{"compound": "orthorhombic Ga1 Gd4 S9 Sb1", "space_group": "No. 41", "method": "DFT-HSE06", "formation energy [eV/atom]": -1.71}
{"compound": "huntite-type YAl3(BO3)4", "experiment": "C11 404.7 GPa (295 K, ultrasonic pulse-echo), C12 211.4 GPa (295 K, ultrasonic pulse-echo), C13 97.5 GPa (295 K, ultrasonic pulse-echo)", "method": "r²SCAN+D4", "isotropic shear modulus [GPa]": 92.6, "isotropic Young's modulus [GPa]": 242, "isotropic Poisson's ratio": 0.306, "elastic constant C11 [GPa]": 424, "elastic constant C12 [GPa]": 215, "elastic constant C13 [GPa]": 100}
{"compound": "chalcopyrite AgInSe2", "experiment": "a = 6.102, c = 11.69 Å (chalcopyrite, 298 K)", "method": "B3LYP", "lattice constant a [Å]": 6.279, "lattice constant c [Å]": 12.107}
{"compound": "bixbyite-type Tl2O3", "system": "based on the r2SCAN crystal structure", "experiment": "band gap 1.4 eV", "method": "DFT-HSE06", "calculated least direct gap [eV]": 0.22}
{"compound": "monoclinic As1 Cs3 Nb2 Se11", "space_group": "No. 9", "method": "r²SCANh", "lattice constant a [Å]": 15.439, "lattice constant b [Å]": 14.127, "lattice constant c [Å]": 10.356, "cell angle β [degrees]": 97.62}
{"compound": "orthorhombic GdFeO3", "system": "based on the r2SCAN crystal structure", "method": "DFT-HSE06", "remark": "on the structure from r²SCAN", "electronic permittivity": 5.11}
{"compound": "perovskite YTiO3", "experiment": "highest zone-centre phonon 650 cm⁻¹ (single crystal, 80 K, polarized Raman scattering)", "method": "r²SCAN+D4", "remark": "without LO-TO splitting", "highest zone-center phonon [cm-1]": 613}
{"compound": "Pd2MnSn", "space_group": "Fm-3m", "method": "LAK", "formation energy [eV/atom]": -0.43}
{"compound": "orthorhombic Cs1 Ho1 Te3 Zn1", "space_group": "No. 63", "experiment": "volume 35.31 Å³/atom (153 K, diffraction)", "method": "optB88-vdW", "volume [Å³/atom]": 35.7}
{"compound": "CdCl2-type NiCl2", "method": "r²SCAN, with HSE06's ε∞", "static dielectric constant": 5.1}
{"compound": "orthorhombic Cs2 Cu1 Nb1 Se4", "space_group": "No. 70", "experiment": "volume 33.39 Å³/atom (293 K, diffraction)", "method": "rVV10", "volume [Å³/atom]": 33.5}
{"compound": "monoclinic H2 Mg7 O16 Si4", "space_group": "No. 5", "method": "B3LYP", "remark": "in the model cell's axes, which needn't be the real crystal's", "elastic constant C11 [GPa]": 249, "elastic constant C12 [GPa]": 60.2, "elastic constant C13 [GPa]": 80.7, "elastic constant C33 [GPa]": 280, "elastic constant C44 [GPa]": 85.8, "elastic constant C66 [GPa]": 82.8}
{"compound": "cubic Li1 N1 Zn1", "space_group": "No. 216", "experiment": "formation enthalpy -137 kJ/mol (powder, high-temperature oxide melt drop solution calorimetry)", "method": "r²SCAN+D3", "formation energy [eV/atom]": -0.45}
{"compound": "orthorhombic perovskite NaOsO3", "method": "PBE0", "elastic constant C33 [GPa]": 286, "elastic constant C44 [GPa]": 79.2, "elastic constant C66 [GPa]": 83.1}
{"compound": "chalcopyrite CdGeP2", "space_group": "I-42d", "experiment": "refractive index 3.15 (chalcopyrite, at 10600 nm), size of the birefringence 0.0551 (at 850 nm, optically positive, prism)", "method": "DFT-HSE06", "remark": "of the electrons alone, at long wavelengths", "refractive index": 3.14, "birefringence": 0.0155}
{"compound": "orthorhombic Ag2 Ge1 S3", "space_group": "No. 36", "experiment": "formation enthalpy -198 kJ/mol, or -0.342 eV/atom (298 K, EMF)", "method": "SCAN", "formation energy [eV/atom]": -0.28}
{"compound": "rhombohedral Zn2GeO4", "system": "based on the r2SCAN crystal structure", "experiment": "band gap 4.9 eV (300 K)", "method": "DD-RSH-CAM with spin-orbit coupling", "calculated band gap [eV]": 6.22}
{"compound": "orthorhombic Eu3 S9 Sb4", "space_group": "No. 62", "method": "DFT-HSE06", "magnetic moment [μB/atom]": 1.31}
{"compound": "tetragonal B1 Co2", "space_group": "No. 140", "experiment": "a = 5.016, c = 4.221 Å (C16 type)", "method": "optB88-vdW", "lattice constant a [Å]": 4.946, "lattice constant c [Å]": 4.270}
{"compound": "CsLaP4O12", "space_group": "P21", "system": "on the r2SCAN structure", "method": "G0W0@r²SCAN", "calculated least direct gap [eV]": 9.05}
{"compound": "half-Heusler DyNiSb", "experiment": "volume 20.92 Å³/atom (diffraction)", "method": "r²SCANh", "volume [Å³/atom]": 20.8}
{"compound": "tetragonal F4 Sn1", "space_group": "No. 139", "experiment": "formation enthalpy -1188 kJ/mol, or -2.463 eV/atom (298.15 K)", "method": "r²SCAN+rVV10, corrected for spin-orbit coupling", "formation energy [eV/atom]": -2.67}
{"compound": "hexagonal Co3 Nb1", "space_group": "No. 186", "experiment": "Co3 Nb1 (phase not stated): formation enthalpy -14.1 kcal/mol (298 K)", "method": "optB88-vdW", "formation energy [eV/atom]": -0.12}
{"compound": "Tm2S3", "space_group": "Ia-3", "system": "on the r2SCAN structure", "experiment": "Tm2S3 (cubic): band gap 2.43 eV", "method": "G0W0@PBE", "remark": "4f levels left out", "calculated band gap [eV]": 3.62}
{"compound": "Mo", "space_group": "Im-3m", "experiment": "shear modulus 117 GPa (297 K), Young's modulus 329 GPa (fibre), Poisson's ratio 0.321 (bcc, 293 K), C11 463.7 GPa (single crystal, 273 K), C12 173 GPa (bcc)", "method": "optB88-vdW", "isotropic shear modulus [GPa]": 115, "isotropic Young's modulus [GPa]": 301, "isotropic Poisson's ratio": 0.309, "elastic constant C11 [GPa]": 461, "elastic constant C12 [GPa]": 164, "elastic constant C13 [GPa]": 164}
{"compound": "β-Nb3Br8", "experiment": "a = 7.08, c = 38.975 Å (β)", "method": "vdW-DF2", "lattice constant a [Å]": 7.341, "lattice constant c [Å]": 40.531}
{"compound": "tetragonal spinel LiZnNbO4", "method": "revPBE", "formation energy [eV/atom]": -2.11}
{"compound": "perovskite PrScO3", "experiment": "volume 13.01 Å³/atom (298 K, diffraction)", "method": "BEEF-vdW", "volume [Å³/atom]": 13.5}
{"compound": "Gd3Ga5O12 garnet", "method": "r²SCAN+D3", "remark": "in its own antiferromagnetic order", "magnetic moment [μB/atom]": 0.00}
{"compound": "NaCl-type AgF", "experiment": "zone-centre LO phonon 9.6 THz (NaCl structure)", "method": "revPBE", "remark": "the same as without the splitting, since it is a metal in revPBE", "highest phonon at Γ with LO-TO splitting [cm⁻¹]": 133}
{"compound": "Th2S3", "space_group": "Pnma", "experiment": "volume 23.61 Å³/atom (diffraction)", "method": "DFT-r2SCAN", "volume [Å³/atom]": 23.5}
{"compound": "monoclinic Cd1 Na2 S4 Sn1", "space_group": "No. 5", "method": "RPBE", "volume [Å³/atom]": 29.0}